{"compound": "germanium selenide", "system": "isolated sheet, biaxially strained in plane by -0.8%", "method": "DFT-PBE", "theoretical smallest direct gap [eV]": 0.846}
{"compound": "ordered W0.75Mo0.25O3", "space_group": "Amm2", "system": "[010] axis strained uniaxially by +2.4%", "method": "PET-MAD-S 1.6 (machine-learned potential)", "volume [Å³ per atom]": 14}
{"compound": "Mn2O7Ta2", "space_group": "Fd-3m", "system": "without spin polarization", "method": "hybrid DFT (HSE06)", "theoretical smallest direct gap [eV]": 0.153}
{"compound": "ordered W0.5Mo0.5N", "space_group": "P-3m1", "system": "[0001] axis strained uniaxially by +3%", "method": "DFT-PBE", "density of states within about 0.2 eV of the Fermi level [states/eV per atom]": 0.492, "mean Fermi velocity [10⁵ m/s]": 6.857, "energy relative to the unstrained cell [meV/atom]": 18.47, "uniaxial stress, positive in tension [GPa]": 19.53}
{"compound": "WTe2", "system": "sheet, +1.6% biaxial strain in its plane", "method": "DFT-PBE", "ionization potential [eV]": 4.8}
{"compound": "A15 trichromium silicide", "system": "-2% (110) biaxial strain", "experiment": "unstrained Cr3Si (Pm-3n): volume 11.81 Å³/atom (diffraction)", "method": "PET-OMat-S (machine-learned potential)", "volume [Å³ per atom]": 11}
{"compound": "TiMoCoAl", "space_group": "Pmmm", "system": "+1.5% biaxial strain in the (010) plane", "method": "DFT-PBE", "theoretical band gap [eV]": 0.0}
{"compound": "Al3GaO8Zn2", "space_group": "R-3m", "method": "DFT-PBEsol", "remark": "doubtful", "hole mass (harmonic mean over directions) [m_e]": 0.818}
{"compound": "AlHfZr", "space_group": "Ima2", "method": "DFT (LDA)", "formation energy [eV per atom]": -0.3}
{"compound": "As2BaO8Pb2", "space_group": "P1", "system": "+2% (010) biaxial strain", "method": "PBE0@PBE", "theoretical smallest direct gap [eV]": 5.654}
{"compound": "rutile GeO2", "space_group": "P42/mnm", "system": "at 2.5 GPa", "experiment": "GeO2 (rutile, P42/mnm) at ambient pressure: band gap 4.68 eV (10 K, optical absorption)", "method": "HSE06@PBE", "theoretical smallest direct gap [eV]": 3.557}
{"compound": "Na2LaYO4", "space_group": "C2/m", "system": "-3% uniaxial strain along [100]", "method": "DFT-PBEsol", "hole mass (harmonic mean over directions) [m_e]": 1.422, "energy relative to the unstrained cell [meV/atom]": 3.777, "uniaxial stress, positive in tension [GPa]": -2.712}
{"compound": "AlCuO8W2", "space_group": "P2", "method": "DFT-PBE", "formation energy [eV per atom]": -2.1}
{"compound": "BaCaO6Zr2", "space_group": "Fm-3m", "method": "WC", "volume [Å³ per atom]": 14}
{"compound": "HgZnSe2", "space_group": "R3m", "method": "Stillinger-Weber (force field)", "volume [Å³ per atom]": 25}
{"compound": "B1 indium nitride", "system": "-0.75% (001) biaxial strain", "method": "DFT-PBE", "density of states within about 0.2 eV of the Fermi level [states/eV per atom]": 0.021, "energy relative to the unstrained cell [meV/atom]": 1.184, "mean in-plane stress, positive in tension [GPa]": -2.022}